DFT results

1. KAuS (space group Ccc2), temperature: 300: Boltzmann equation in the hybrid HSE06 average lattice thermal conductivity at room temperature from the Boltzmann transport equation (HSE06) 0.81 W/mK, phonon thermal conductivity κph in the direction where it is lowest, from the Boltzmann equation with HSE06 at room temperature 0.72 W/mK, ratio of maximum to minimum directional lattice thermal conductivity at room temperature from the Boltzmann transport equation with HSE06 1.36, mean frequency-normalised phonon linewidth at room temperature from HSE06 Boltzmann transport 3.80 %, κC/(κP + κC) at room temperature (phonon BTE, HSE06) 21.00 %
2. BaLuAgTe3 (space group #63), temperature: 300: Boltzmann equation in the hybrid HSE06 average lattice thermal conductivity at room temperature from the Boltzmann transport equation (HSE06) 1.09 W/mK, phonon thermal conductivity κph in the direction where it is lowest, from the Boltzmann equation with HSE06 at room temperature 0.76 W/mK, ratio of maximum to minimum directional lattice thermal conductivity at room temperature from the Boltzmann transport equation with HSE06 2.06, mode-averaged phonon linewidth normalized by frequency at room temperature with the HSE06 hybrid functional 2.7 %, proportion of κ_lat carried by interband phonon tunnelling at room temperature in HSE06 9.00 %
3. molybdenum(III) oxide (Mo2O3) (space group #163), temperature: 300: Boltzmann equation in the hybrid HSE06 (remark: without scattering by spins, k-mesh untested) average lattice thermal conductivity at room temperature from the Boltzmann transport equation (HSE06) 6.77 W/mK, phonon thermal conductivity κph in the direction where it is lowest, from the Boltzmann equation with HSE06 at room temperature 3.49 W/mK, ratio of maximum to minimum directional lattice thermal conductivity at room temperature from the Boltzmann transport equation with HSE06 3.83
4. Co4Al2O9 (space group P-3c1), temperature: 300: Boltzmann equation in the hybrid HSE06 average lattice thermal conductivity at room temperature from the Boltzmann transport equation (HSE06) 53.03 W/mK, HSE06 lattice thermal conductivity along the least conductive direction at room temperature 51.7 W/mK, ratio of maximum to minimum directional lattice thermal conductivity at room temperature from the Boltzmann transport equation with HSE06 1.08, mean frequency-normalised phonon linewidth at room temperature from HSE06 Boltzmann transport 0.37 %, κC/(κP + κC) at room temperature (phonon BTE, HSE06) 0.88 %
5. delafossite CuFeO2 (space group R-3m), temperature: 300: Boltzmann equation in the hybrid HSE06 (remark: without scattering by spins) average lattice thermal conductivity at room temperature from the Boltzmann transport equation (HSE06) 23.94 W/mK, phonon thermal conductivity κph in the direction where it is lowest, from the Boltzmann equation with HSE06 at room temperature 17.87 W/mK, ratio of maximum to minimum directional lattice thermal conductivity at room temperature from the Boltzmann transport equation with HSE06 2.02 [experimental value: thermal conductivity 8.6 W/(m K) (301 K)]
6. Pt2SnO6 (space group #12), temperature: 300: Boltzmann equation in the hybrid HSE06 average lattice thermal conductivity at room temperature from the Boltzmann transport equation (HSE06) 59.19 W/mK, HSE06 lattice thermal conductivity along the least conductive direction at room temperature 21.19 W/mK, ratio of the largest to the smallest principal lattice thermal conductivity at room temperature calculated with the HSE06 hybrid functional 5.3, mode-averaged phonon linewidth normalized by frequency at room temperature with the HSE06 hybrid functional 0.4 %, κC/(κP + κC) at room temperature (phonon BTE, HSE06) 0.31 %
7. Mg2Nb2O7 (space group #15), temperature: 300: Boltzmann equation in the hybrid HSE06 average lattice thermal conductivity at room temperature from the Boltzmann transport equation (HSE06) 6.24 W/mK, phonon thermal conductivity κph in the direction where it is lowest, from the Boltzmann equation with HSE06 at room temperature 5.81 W/mK, ratio of maximum to minimum directional lattice thermal conductivity at room temperature from the Boltzmann transport equation with HSE06 1.19, mean frequency-normalised phonon linewidth at room temperature from HSE06 Boltzmann transport 1.91 %, κC/(κP + κC) at room temperature (phonon BTE, HSE06) 11.45 %
8. Ge9O3N10 (space group #176), temperature: 300: Boltzmann equation in the hybrid HSE06 average lattice thermal conductivity at room temperature from the Boltzmann transport equation (HSE06) 26.32 W/mK, phonon thermal conductivity κph in the direction where it is lowest, from the Boltzmann equation with HSE06 at room temperature 9.79 W/mK, ratio of maximum to minimum directional lattice thermal conductivity at room temperature from the Boltzmann transport equation with HSE06 6.07, mean frequency-normalised phonon linewidth at room temperature from HSE06 Boltzmann transport 0.35 %, κC/(κP + κC) at room temperature (phonon BTE, HSE06) 2.21 %
9. BaMgPdPtO6 (space group P-31m), temperature: 300: Boltzmann equation in the hybrid HSE06 average lattice thermal conductivity at room temperature from the Boltzmann transport equation (HSE06) 11.30 W/mK, HSE06 lattice thermal conductivity along the least conductive direction at room temperature 2.56 W/mK, ratio of the largest to the smallest principal lattice thermal conductivity at room temperature calculated with the HSE06 hybrid functional 6.1, mode-averaged phonon linewidth normalized by frequency at room temperature with the HSE06 hybrid functional 0.9 %, κC/(κP + κC) at room temperature (phonon BTE, HSE06) 2.42 %
10. LiBiTe2O8 (space group #15), temperature: 300: Boltzmann equation in the hybrid HSE06 average lattice thermal conductivity at room temperature from the Boltzmann transport equation (HSE06) 2.50 W/mK, HSE06 lattice thermal conductivity along the least conductive direction at room temperature 0.83 W/mK, ratio of the largest to the smallest principal lattice thermal conductivity at room temperature calculated with the HSE06 hybrid functional 4.7, mode-averaged phonon linewidth normalized by frequency at room temperature with the HSE06 hybrid functional 4.9 %, κC/(κP + κC) at room temperature (phonon BTE, HSE06) 19.02 %
11. IrBO3 (space group #167), temperature: 300: Boltzmann equation in the hybrid HSE06 average lattice thermal conductivity at room temperature from the Boltzmann transport equation (HSE06) 84.42 W/mK, phonon thermal conductivity κph in the direction where it is lowest, from the Boltzmann equation with HSE06 at room temperature 77.65 W/mK, ratio of maximum to minimum directional lattice thermal conductivity at room temperature from the Boltzmann transport equation with HSE06 1.13, mean frequency-normalised phonon linewidth at room temperature from HSE06 Boltzmann transport 0.48 %, κC/(κP + κC) at room temperature (phonon BTE, HSE06) 0.35 %
12. W4SiO12 (space group C2/c), temperature: 300: Boltzmann equation in the hybrid HSE06 (remark: without scattering by spins, k-mesh untested) average lattice thermal conductivity at room temperature from the Boltzmann transport equation (HSE06) 2.37 W/mK, phonon thermal conductivity κph in the direction where it is lowest, from the Boltzmann equation with HSE06 at room temperature 2.19 W/mK, ratio of maximum to minimum directional lattice thermal conductivity at room temperature from the Boltzmann transport equation with HSE06 1.15
13. KAuO2 (space group Pmmm), temperature: 300: Boltzmann equation in the hybrid HSE06 average lattice thermal conductivity at room temperature from the Boltzmann transport equation (HSE06) 9.88 W/mK, phonon thermal conductivity κph in the direction where it is lowest, from the Boltzmann equation with HSE06 at room temperature 1.54 W/mK, ratio of maximum to minimum directional lattice thermal conductivity at room temperature from the Boltzmann transport equation with HSE06 17.07, mean frequency-normalised phonon linewidth at room temperature from HSE06 Boltzmann transport 3.35 %, κC/(κP + κC) at room temperature (phonon BTE, HSE06) 1.98 %
14. A-site-ordered spinel CuInCr4S8, temperature: 300: Boltzmann equation in the hybrid HSE06 (remark: without scattering by spins) average lattice thermal conductivity at room temperature from the Boltzmann transport equation (HSE06) 12.18 W/mK, phonon thermal conductivity κph in the direction where it is lowest, from the Boltzmann equation with HSE06 at room temperature 12.18 W/mK, ratio of maximum to minimum directional lattice thermal conductivity at room temperature from the Boltzmann transport equation with HSE06 1.00
15. Na6Ni3Si34 (space group #166), temperature: 300: Boltzmann equation in the hybrid HSE06 (remark: without scattering by electrons; metallic, and in good metals electrons carry most of the heat; the lattice part leaves out scattering by electrons, so may be too high) average lattice thermal conductivity at room temperature from the Boltzmann transport equation (HSE06) 5.99 W/mK, phonon thermal conductivity κph in the direction where it is lowest, from the Boltzmann equation with HSE06 at room temperature 5.89 W/mK, ratio of maximum to minimum directional lattice thermal conductivity at room temperature from the Boltzmann transport equation with HSE06 1.03
16. kyanite (Al2SiO5) (space group #2), temperature: 300: Boltzmann equation in the hybrid HSE06 average lattice thermal conductivity at room temperature from the Boltzmann transport equation (HSE06) 22.07 W/mK, HSE06 lattice thermal conductivity along the least conductive direction at room temperature 20.1 W/mK, ratio of maximum to minimum directional lattice thermal conductivity at room temperature from the Boltzmann transport equation with HSE06 1.26, mean frequency-normalised phonon linewidth at room temperature from HSE06 Boltzmann transport 0.80 %, κC/(κP + κC) at room temperature (phonon BTE, HSE06) 3.92 % [experimental value: thermal conductivity 14.2 W/(m K) (kyanite, polycrystal, 298 K)]